compound, space group, system, functional, V/N [Å^3/atom], observed
β-NdIr₂Si₂, -, -, r2SCAN, 17, -
Ti6PdSn, Pm-3, -, r2SCAN, 17, -
PbAs₂O₆, No. 162, -, r²SCAN+rVV10, 13, -
chalcopyrite CuBSe2, I-42d, no spin, r²SCAN+rVV10, 17, -
BaInAlTe₄, No. 125, -, r2SCAN, 38, -
zinc-blende CdS, No. 216, -, r2SCAN, 25, volume = 24.81 Å³/atom (diffraction)
Zn₂SeO₅, No. 15, -, r2SCAN, 10, -
In₄GeS₄, No. 205, -, r2SCAN, 26, volume = 24.75 Å³/atom (diffraction)
Eu₅Pt₂, No. 15, -, r2SCAN, 31, -
ZrTi₂Co₃, No. 164, -, r2SCAN, 14, -
Nb6Pd7Al16, Fm-3m, -, r²SCAN+rVV10, 15, -
La₅Os₂O₁₂, No. 12, -, r2SCAN, 15, -
Ba₂PI, No. 166, -, HSEsol, 39, -
Sr₃Cu₂₀Sb₁₁, No. 216, -, r2SCAN, 18, -
Ti₂ZnN, No. 194, -, r2SCAN, 13, -
ThCr₂Si₂C, No. 123, -, LDA, 14, -
HoAuIn, P-62m, -, r2SCAN, 22, volume = 22.02 Å³/atom (diffraction)
Pd6Ag3Te, P21/m, -, r2SCAN, 16, -
Zr₂TiO₆, No. 136, -, r²SCAN+rVV10, 12, -
Pd₃Au₄, No. 71, -, r²SCAN+rVV10, 16, -
La₃₁Ti, No. 221, spin polarization neglected, r2SCAN, 36, -
Cu₂BeSnTe₄, No. 121, -, r²SCAN+rVV10, 27, -
Ti3CrCo2, Cmmm, no spin, r2SCAN, 13, -
Ti4NH, P-3m1, -, r2SCAN, 12, -